According to PET-OMat-S (machine-learned potential), CuAsS2 [P-4m2] has a ΔH$_f$ of 0.0 eV/atom. According to GGA-PBE, IrPt3Si4 [Pm] (-1.2% biaxial strain in the (010) plane) has an atomic volume of 15 Å³ per atom. At the GGA-PBE level, orthorhombic Na$_2$PtO$_3$ [Fddd, #70] (-1% biaxial strain in the (001) plane) shows a lattice constant a of 6.401 Å, a unit-cell parameter b of 8.980 Å, a lattice constant c of 19.14 Å, a crystal density of 6.979 g/cm³, a mean nearest-neighbour distance of 2.149 Å and a distance from oxygen to the closest atom in its first coordination shell of 2.069 Å. Experimentally, Na2PtO3 (Fddd) has a = 6.282, b = 9.062, c = 18.838 Å (diffraction, on the paper's own axes). According to GGA-PBE, tetragonal CoTiAl$_2$ [P4/mmm, #123] has an electronic DOS in a window of about ±0.2 eV centered on the Fermi energy of 0.782 states/eV per atom, a ⟨v$_F$⟩ of 3.156 10⁵ m/s and a largest on-site spin moment of 0.084 μB. According to GGA-PBE, tetragonal Fe$_2$Co$_2$PtNi$_3$ [P4mm, #99] has a lattice constant a of 3.629 Å, a lattice constant c of 7.173 Å, a crystal density of 10.56 g/cm³, a mean nearest-neighbour distance of 2.506 Å, a distance from iron to the closest atom in its first coordination shell of 2.480 Å and a largest Fe–ligand distance in the first coordination shell of 2.640 Å. According to GGA-PBEsol, monoclinic NaLiW$_2$O$_4$ [C2/m, #12] (+4.5% uniaxial strain along [010], other dimensions held) (remark: doubtful) has an energy relative to the unstrained structure of 23.29 meV/atom. At the GGA-PBE level, MoCoSi [F-43m] shows a lattice constant a of 5.546 Å, a crystal density of 7.124 g/cm³ and a mean nearest-neighbour distance of 2.402 Å. According to GGA-PBE, monoclinic Ba$_2$SrTi$_3$O$_9$ [Cm, #8] (+1% biaxial strain in the (001) plane) (remark: doubtful) has a hole eff. mass (directional harmonic avg.) of 1.614 m_0. According to GGA-PBEsol, InGaAl2Sb4 [P3m1] (P3m1 order with 40% unlike pairs) has a lattice constant a of 4.403 Å, a lattice constant c of 14.49 Å, a crystal density of 4.951 g/cm³ and a mean nearest-neighbour distance of 2.685 Å. At the PET-OMat-S (machine-learned potential) level, KAlSiO4 [P31c] (-2% biaxial strain in the (0001) plane) shows an atomic volume of 14 Å³ per atom. Measurements on unstrained KAlSiO4 (P31c) find a volume of 14.32 Å³/atom (diffraction). At the MACE-MPA-0 (machine-learned potential) level, calcite-type indium(III) borate shows an atomic volume of 11 Å³ per atom. Measurements on InBO3 (R-3c) find a volume of 10.36 Å³/atom (296 K, diffraction). According to GGA-PBE, tetragonal Cd$_2$MgWO$_6$ [I4/m, #87] (remark: without LO-TO splitting) has an ω$_{max}$(Γ) of 836 1/cm. According to mBJ, trigonal CuBiO$_2$ [P3m1, #156] (at 16 GPa) (remark: doubtful) has a hole eff. mass (directional harmonic avg.) of 2.552 m_0. According to r²SCAN, orthorhombic trisodium antimonide [Pmm2, #25] (at 4 GPa) (remark: doubtful) has an electronic DOS in a window of about ±0.2 eV centered on the Fermi energy of 0.183 states/eV per atom and a ⟨v$_F$⟩ of 7.759 10⁵ m/s. According to GGA-PBE, rhombohedral TiHfCN [R3m, #160] (+1.2% uniaxial strain along [1-100]) has a lattice constant a of 3.183 Å, a lattice constant c of 15.37 Å, a crystal density of 9.391 g/cm³, a mean nearest-neighbour distance of 2.209 Å, a distance from titanium to the closest atom in its first coordination shell of 2.180 Å and a largest Ti–ligand distance in the first coordination shell of 2.239 Å. According to GGA-PBE, Mn3Ir2Pt3 [Ibam] has a ΔH$_f$ of -0.2 eV/atom. According to PBE0, h-scandium(III) nitride (started as P63/mmc) has a calculated minimum direct band gap of 3.009 eV. In experiments on ScN (rock-salt, Fm-3m), the smallest direct gap is 2.1 eV. According to GGA-PBEsol, a sheet of AlB3N2P2 (-1.5% biaxial strain in its plane) (remark: doubtful) has a conduction band minimum below the vacuum level of 3.8 eV. According to r2SCAN+rVV10, ZrNbC2 [R-3m] has an electronic DOS in a window of about ±0.2 eV centered on the Fermi energy of 0.298 states/eV per atom and a ⟨v$_F$⟩ of 6.741 10⁵ m/s. At the mBJ level, tetragonal GeSi$_5$ [I$\bar{4}$m2, #119] shows a calculated electronic band gap of 1.2 eV. At the r²SCAN level, rhombohedral Mg$_2$SeTe [R3m, #160] shows a crystal density of 3.545 g/cm³, a mean nearest-neighbour distance of 2.634 Å, a lattice constant a of 4.384 Å, a lattice constant c of 21.55 Å and a mean Mg-site bond distance (CN = 4) of 2.691 Å. At the GLLB-SC level, monoclinic TaNbO$_5$ [Cm, #8] (-1.5% biaxial strain in the (001) plane) shows a m$_e$* of 1.01 m_0. According to GGA-PBE, SrAl2HfO6 [Imm2] (-0.8% biaxial strain in the (001) plane) has a m$_e$* of 1.19 m_0. At the DFT-LDA level, trigonal GaAl$_2$PAs$_2$ [P3m1, #156] (+0.75% uniaxial strain along [0001]) shows a hole eff. mass (directional harmonic avg.) of 0.160 m_0. According to r²SCAN, tetragonal Sr$_2$MgGe$_2$O$_7$ [P$\bar{4}$2$_1$m, #113] has an atomic volume of 15 Å³ per atom. At the GGA-PBEsol level, rhombohedral GaScO$_3$ [R3m, #160] shows a static dielectric constant κ of 36. At the PBE+D3(BJ) level, rhombohedral TiPS$_3$ [R$\bar{3}$, #148] (-1% biaxial strain in the (0001) plane) shows a lattice constant a of 5.803 Å, a lattice constant c of 18.40 Å, a crystal density of 3.249 g/cm³, a mean nearest-neighbour distance of 2.137 Å, a distance from phosphorus to the closest atom in its first coordination shell of 2.052 Å and a largest P–ligand distance in the first coordination shell of 2.207 Å. At the PET-OMat-S (machine-learned potential) level, orthorhombic AlB$_2$N$_3$ [Cmcm, #63] (remark: doubtful: it includes the strain energy of another functional's geometry) shows a ΔH$_f$ of -1.0 eV/atom. According to GGA-PBE, SnSiC2 [P3m1] (-2.25% biaxial strain in the (0001) plane) has a calculated minimum direct band gap of 2.118 eV. According to GGA-PBEsol, rhombohedral Mg$_2$Zn$_3$S$_5$ [R3m, #160] (+3% biaxial strain in the (0001) plane, other dimensions held) has a hole eff. mass (directional harmonic avg.) of 0.531 m_0, an energy relative to the unstrained structure of 16.75 meV/atom and a ⟨σ$_∥$⟩ (tension positive) of 4.252 GPa. According to GGA-PBE, L21 ScAg$_2$In has an atomic volume of 20 Å³ per atom. Experiment gives ScAg2In (Fm-3m) a volume of 18.97 Å³/atom (diffraction). According to PW91, a two-dimensional (2D) nanosheet of Nb$_2$Mo$_2$S$_5$Se$_3$ (remark: doubtful) has an electron work function of 5.8 eV.